Crystal	Symmetry	Case	experiment	Functional	Volume [Å³ per atom]
MgHfPtZn	F-43m	-	-	DFT-r2SCAN	17
Ag2ZnGeSe3S	#8	-	-	PET-OMAD-S (machine-learned potential)	23
TiP	Fm-3m	-	-	DFT (LDA)	15
AgSbF6 (silver hexafluoroantimonate)	#148	pressure: 12 GPa	AgSbF6 (Ia-3) at ambient pressure: volume = 14.93 Å³/atom (diffraction)	PET-MAD-S 1.6 (machine-learned potential)	12